| formula | space group | case | experiment | functional | result |
|---|---|---|---|---|---|
| NiP | #63 | - | - | HSE06 hybrid DFT | lowest optical phonon at the zone centre (negative if imaginary) 84.39 cm⁻¹ |
| BaPdSb2 | Cmcm | - | - | PET-MAD-S 1.6 (machine-learned potential) | lowest optical phonon at the zone centre (negative if imaginary) 42.22 cm⁻¹ |
| Ti6Zn2C | P-62m | - | - | DFT (PBEsol) | lowest optical phonon at the zone centre (negative if imaginary) 56.34 cm⁻¹ |
| AgMgBO₃ | #2 | - | - | r2SCAN meta-GGA | lowest optical phonon at the zone centre (negative if imaginary) 77.13 cm⁻¹; mean electronic relative permittivity 3.580; long-wavelength refractive index (mean over directions) 1.892 |
| AgCuTl2S4 | I-42m | - | - | r2SCAN meta-GGA | lowest optical phonon at the zone centre (negative if imaginary) 40.92 cm⁻¹ |
| TaSe₂ | #166 | +1% biaxial strain in the (0001) plane | - | optB88-vdW | lowest optical phonon at the zone centre (negative if imaginary) 139.6 cm⁻¹ |
| C₂ClNO | #2 | at 6 GPa | - | PET-OMAD-S+D3(BJ) (machine-learned potential) | lowest optical phonon at the zone centre (negative if imaginary) 112.7 cm⁻¹ |
| FeCo₂Sb | #139 | -0.5% biaxial strain in the (001) plane | - | CHGNet 0.3.0 (machine-learned potential) | lowest optical phonon at the zone centre (negative if imaginary) 66.91 cm⁻¹ |
| Ag₄Zn₂InGa | #65 | -0.75% uniaxial strain along [001] | - | r2SCAN meta-GGA | lowest optical phonon at the zone centre (negative if imaginary) 30.15 cm⁻¹ |
| Ta₂Pb | #139 | -1.2% biaxial strain in the (110) plane | - | HSE06 hybrid DFT | lowest optical phonon at the zone centre (negative if imaginary) 122.0 cm⁻¹ |
| MoSi₂C₃ | #156 | - | - | PET-OMat-S (machine-learned potential) | lowest optical phonon at the zone centre (negative if imaginary) 117.3 cm⁻¹ |
| Ag₂Ga₂SeSTe₂ | #1 | - | - | DFT (PBEsol) | lowest optical phonon at the zone centre (negative if imaginary) 27.31 cm⁻¹ |
| K5AgO2S | P4/mmm | on the lattice of K5AuO2S | - | DFT (PBEsol) | lowest optical phonon at the zone centre (negative if imaginary) 49.31 cm⁻¹ |
| Si4C3Ge | I-42m | -0.5% uniaxial strain along [110] | - | DFT (PBEsol) | lowest optical phonon at the zone centre (negative if imaginary) 207.5 cm⁻¹ |
| Ga5PAs4 | I-4m2 | on the lattice of In5PAs4 | - | DFT (PBEsol) | lowest optical phonon at the zone centre (negative if imaginary) 53.75 cm⁻¹ |
| Be4CdZn3Te8 | P3m1 | - | - | r2SCAN meta-GGA | lowest optical phonon at the zone centre (negative if imaginary) 22.28 cm⁻¹; mean lattice thermal conductivity at 300 K 9.701 W/(m K); lattice thermal conductivity across the c axis at 300 K 11.56 W/(m K); lattice thermal conductivity along the c axis at 300 K 5.990 W/(m K); mean lattice thermal conductivity at 300 K with a single isotope of each element 10.28 W/(m K) |
| Cs₂PdH₄ | #136 | +3.6% uniaxial strain along [001], other dimensions held | - | DFT (PBEsol) | lowest optical phonon at the zone centre (negative if imaginary) 29.58 cm⁻¹; mean electronic relative permittivity 2.982; long-wavelength refractive index (mean over directions) 1.727; birefringence (extraordinary less ordinary index) 0.025 |
| alpha-SnSe | - | +6.75% shear strain between [010] and [100] | - | optB88-vdW | lowest optical phonon at the zone centre (negative if imaginary) 25.00 cm⁻¹ |
| Lu₂InSn₃O₆ | #12 | -1% biaxial strain in the (010) plane | - | SevenNet-l3i5 (machine-learned potential) | lowest optical phonon at the zone centre (negative if imaginary) 46.70 cm⁻¹ |
| SC16 GaAs | - | - | - | bond-order (force field) | lowest optical phonon at the zone centre (negative if imaginary) -77.28 cm⁻¹ |
| MgSn₄Se₅ | #166 | +1% biaxial strain in the (0001) plane | - | DFT (PBEsol) | lowest optical phonon at the zone centre (negative if imaginary) 40.27 cm⁻¹ |
| Sc₄Ru | #87 | - | - | PET-MAD-S 1.6 (machine-learned potential) | lowest optical phonon at the zone centre (negative if imaginary) 102.0 cm⁻¹ |
| Ga₂AsSb | #31 | - | - | r2SCAN meta-GGA | lowest optical phonon at the zone centre (negative if imaginary) 56.23 cm⁻¹; mean lattice thermal conductivity at 300 K 21.05 W/(m K); mean lattice thermal conductivity at 300 K with a single isotope of each element 21.45 W/(m K) |
| InGaO₃ II | - | - | - | r2SCAN meta-GGA | lowest optical phonon at the zone centre (negative if imaginary) 86.81 cm⁻¹; mean electronic relative permittivity 4.093; long-wavelength refractive index (mean over directions) 2.023; birefringence (extraordinary less ordinary index) -0.015 |
| TaVIr₂O₈ | #71 | +0.5% biaxial strain in the (001) plane | - | r2SCAN meta-GGA | lowest optical phonon at the zone centre (negative if imaginary) 70.78 cm⁻¹ |
| Ti₂W₂Ru | #139 | - | - | PET-OMat-S (machine-learned potential) | lowest optical phonon at the zone centre (negative if imaginary) 113.1 cm⁻¹ |
| zinc-blende ZnSe | #216 | +0.75% uniaxial strain along [110] | unstrained ZnSe (F-43m): electronic permittivity 6, refractive index 2.62 (average index, visible) | r2SCAN meta-GGA | lowest optical phonon at the zone centre (negative if imaginary) 202.6 cm⁻¹; mean electronic relative permittivity 6.412; long-wavelength refractive index (mean over directions) 2.532 |
| Cr₂Ni | #69 | on the lattice of Nb2Ni | - | DFT (PBEsol) | lowest optical phonon at the zone centre (negative if imaginary) -114.3 cm⁻¹ |
| Tl3AsSe3 | R3m | at 1.5 GPa | Tl3AsSe3 (R3m) at ambient pressure: thermal conductivity 0.35 W/(m K) (295 K); Tl3AsSe3 (hexagonal, R3m) at ambient pressure: thermal conductivity 0.35 W/(m K) (single crystal, 300 K) | r2SCAN meta-GGA | lowest optical phonon at the zone centre (negative if imaginary) 18.70 cm⁻¹; mean lattice thermal conductivity at 300 K 0.263 W/(m K); lattice thermal conductivity across the c axis at 300 K 0.267 W/(m K); lattice thermal conductivity along the c axis at 300 K 0.255 W/(m K); mean lattice thermal conductivity at 300 K with a single isotope of each element 0.263 W/(m K) |
| TiReSn2S8 | C2/m | on the lattice of ZrReSn2S8 | - | r2SCAN meta-GGA | lowest optical phonon at the zone centre (negative if imaginary) -81.49 cm⁻¹ |
| Hf₄RuAl | #97 | - | - | HSE06 hybrid DFT | lowest optical phonon at the zone centre (negative if imaginary) -71.42 cm⁻¹ |
| LiZn₂GaS₄ | #121 | - | - | r2SCAN meta-GGA | lowest optical phonon at the zone centre (negative if imaginary) 101.8 cm⁻¹; mean electronic relative permittivity 5.029; long-wavelength refractive index (mean over directions) 2.242; birefringence (extraordinary less ordinary index) 0.027 |